Calculated properties

formula & symmetry & case & functional & remark & result & lab value \\
\hline
Ti$_{2}$RhNi & P4/mmm, No. 123 & on the lattice of Sc2RhNi & r²SCAN & - & lowest q = 0 optical phonon frequency ν$_{opt}$ (minus sign if imaginary) 15.00 cm-1 & - \\
Mg$_{3}$SnS$_{4}$ & P4/mmm, No. 123 & - & LDA & doubtful: it includes the strain energy of another functional's geometry & E$_{f}$ -1.24 eV per atom & - \\
AlB$_{2}$N$_{3}$ & P6$_{3}$mc, No. 186 & at 4 GPa & PBEsol & without LO-TO splitting & ω$_{max}$(Γ) 1251 cm-1 & - \\
Al$_{3}$BAs$_{4}$ & R3m, No. 160 & - & HSE06 & - & theoretical E$_{gap}$ 1.10 eV & - \\
ScRhNi$_{2}$ & P4/mmm, No. 123 & - & r²SCAN & - & volume per atom 13.3 Å³ per atom & - \\
Na$_{2}$CN$_{2}$ & C2/m, No. 12 & - & r²SCAN & - & volume per atom 12.8 Å³ per atom & - \\
YHOSe & P2$_{1}$/m, No. 11 & -3% biaxial strain in the (001) plane & r²SCAN & - & theoretical minimum vertical band gap 3.023 eV & - \\
CaMg$_{5}$Se$_{6}$ & C2/m, No. 12 & at 2 GPa & PBEsol & - & static dielectric constant ε$_{0}$ 15.7 & - \\
Au$_{3}$PSe$_{4}$ & Pmn2$_{1}$, No. 31 & - & PET-MAD-S 1.6 (machine-learned potential) & - & lowest q = 0 optical phonon frequency ν$_{opt}$ (minus sign if imaginary) -40.38 cm-1 & - \\
H$_{2}$HgF$_{4}$ & C2/m, No. 12 & at 6 GPa & rVV10 & doubtful: two programs disagree under rVV10; without LO-TO splitting & ω$_{max}$(Γ) 2228 cm-1 & - \\
Pd7Al & Fm-3m & - & EAM (force field) & - & longitudinal wave velocity of the polycrystalline aggregate 4.665 km s⁻¹; aggregate shear-wave velocity V$_{S}$ 2.064 km s⁻¹; Debye temperature from elastic constants 281.7 K & - \\
W$_{2}$IrRu & I4/mmm, No. 139 & - & AM05 & - & mean density of states in a window of roughly ±0.2 eV centred on E$_{F}$ 0.769 states/eV per atom; mean Fermi speed 5.965 10⁵ m/s & - \\
L12 Ni$_{3}$Pd & - & - & r²SCAN & - & magnetic moment per atom 0.67 μB/atom & Ni0.75Pd0.25 (alloy, Fm-3m): saturation moment per atom = 0.59 μB \\
ZrCoZn & Cmcm, No. 63 & +1.6% uniaxial strain along [001] & HISS & - & volume per atom 15.1 Å³ per atom & - \\
LiSr$_{2}$CuO$_{4}$ & P4/mmm, No. 123 & - & HSE03+SOC & - & lowest q = 0 optical phonon frequency ν$_{opt}$ (minus sign if imaginary) 105.9 cm-1 & - \\
TaCuCo$_{4}$ & F-43m, No. 216 & - & TM & - & mean density of states in a window of roughly ±0.2 eV centred on E$_{F}$ 1.026 states/eV per atom; spin polarization near E$_{F}$ -39.86 %; maximum local spin moment 0.889 Bohr magnetons & - \\
SrHfO3 & Cmcm & - & HSE06 & without LO-TO splitting & ω$_{max}$(Γ) 743 cm-1 & - \\
MnSe$_{2}$ & P6$_{3}$/mmc, No. 194 & on the lattice of VSe2 & rVV10 & - & magnetic moment per atom 0.77 μB/atom & MnSe2 (P-3m1): saturation moment per atom = 1.3 μB (monolayer, film, approximate, MBE-grown on GaSe-seeded GaAs) \\
VTi$_{2}$SiC$_{4}$ & P3m1, No. 156 & - & r²SCAN+SOC & - & theoretical E$_{gap}$ 0.00 eV & - \\
MgCdHg$_{3}$Te$_{5}$ & R3m, No. 160 & - & PET-OMat-S (machine-learned potential) & - & lowest q = 0 optical phonon frequency ν$_{opt}$ (minus sign if imaginary) 17.02 cm-1; mean phonon thermal conductivity κ$_{ph}$ at a temperature of 300 K 1.330 W/m-K; lattice thermal conductivity perpendicular to the c axis at 300 K 1.494 W/m-K; lattice thermal conductivity in the c direction at 300 K 1.003 W/m-K; isotropic average of the lattice thermal conductivity tensor at 300 K in the absence of isotopic disorder 1.338 W/m-K & - \\
ScMnCo4 & F-43m & - & PBEsol & - & Debye temperature from elastic constants 406.1 K & - \\
Sn$_{2}$S$_{3}$Te & C2/m, No. 12 & - & r²SCAN+D3(BJ) & - & density ρ 4.979 g/cc; mean nearest-neighbor separation 2.632 angstrom; cell parameter a 12.49 angstrom; b 7.536 angstrom; c-axis length 9.016 angstrom; conventional-cell β 133.6 degrees & - \\
Sr$_{2}$CuAg$_{3}$Te$_{4}$ & C222, No. 21 & - & HSE06 & - & volume per atom 27.2 Å³ per atom & - \\
Cs$_{4}$IrO$_{4}$ & C2/m, No. 12 & - & TASK & - & maximum local spin moment 1.740 Bohr magnetons & - \\
LiNi$_{3}$ & Pm-3m, No. 221 & - & HSE06 & - & mean density of states in a window of roughly ±0.4 eV centred on E$_{F}$ 0.449 states/eV per atom; spin polarization near E$_{F}$ -62.04 %; highest zone-center phonon frequency of the computed cell 457.9 cm-1; maximum local spin moment 0.702 Bohr magnetons & - \\
LaFBr$_{2}$ & P6$_{3}$/mmc, No. 194 & -1.5% uniaxial strain along [11-20] & HSE06+D3 & without LO-TO splitting & ω$_{max}$(Γ) 317 cm-1 & - \\
Zr$_{4}$LiAg & P4/mmm, No. 123 & - & HSE06 & - & mean density of states in a window of roughly ±0.4 eV centred on E$_{F}$ 0.519 states/eV per atom; highest zone-center phonon frequency of the computed cell 375.6 cm-1 & - \\
LaYO$_{3}$ & P-6m2, No. 187 & - & r²SCAN & - & cell parameter a 6.158 angstrom; c-axis length 3.149 angstrom; density ρ 4.428 g/cc; mean nearest-neighbor separation 2.338 angstrom & - \\
MgPtSi & F-43m, No. 216 & - & HSE06 & - & E$_{f}$ -0.63 eV per atom & - \\
InGa$_{3}$Sb$_{4}$ & Cm, No. 8 & - & OFR2 & doubtful: it includes the strain energy of another functional's geometry & E$_{f}$ -0.17 eV per atom & - \\
InAlSb$_{2}$ & Pmm2, No. 25 & - & r²SCAN & - & bulk modulus 50 GPa & - \\
SrYRu$_{2}$Si$_{2}$ & P4mm, No. 99 & - & BEEF-vdW & - & mean density of states in a window of roughly ±0.2 eV centred on E$_{F}$ 0.707 states/eV per atom & - \\